Simulation summary

* In2Ga5P3Sb4 (R3m): GAM Voigt–Reuss–Hill shear modulus 31.05 GPa, Hill Young's modulus E_H 76.02 GPa, c11 90.98 GPa, c12 26.72 GPa, c13 19.06 GPa
* Ba2ScP2 (C2/c, #15), point defect V(Ba) (q = 0), 30-atom supercell, elemental reference states: HSE06 (remark: doubtful: it includes the strain energy of another functional's geometry) defect formation enthalpy ΔH_f 0.80 eV
* ScIn3AlN5 (Imm2, #44), (100)-oriented surface, 3.4-Å-thick slab: HSE06 ionization potential (IP) 5.09 eV
* B8P2As2BiSb3 (Pm, #6): mBEEF (remark: doubtful: it includes the strain energy of another functional's geometry) ΔE_mix vs. R3m B4PAsSb2 and R3m B4PAsBi2 0.943 meV/atom
* Cu11Ga3 (Pm, #6), point defect Cd(Ga) (site 1 of 2), sublattice concentration 1/6: r2SCAN+D3(BJ) electronic density of states near the Fermi level (within about 0.4 eV) 0.279 states/eV per atom
* enargite (Cu3AsS4), point defect Hg(Cu) (site 1 of 2), sublattice concentration 1/12: BEEF-vdW calculated largest E_g near the Fermi energy 0.537 eV, calculated energy separation between the highest filled and lowest empty states 0.000 eV [experiment: undoped Cu3AsS4 (Pmn21): band gap 1.24 eV]
* HfCoAl5 (P4/mmm, #123): LDA electronic density of states near the Fermi level (within about 0.4 eV) 0.340 states/eV per atom
* Cu3Au-type MnNi3, point defect Pd(Ni), sublattice concentration 1/24: PBEsol lattice constant a 3.522 Å, ⟨d⟩ from the doped site to its 12 NNs 2.535 Å, relative variation of the volume per atom 1.542 %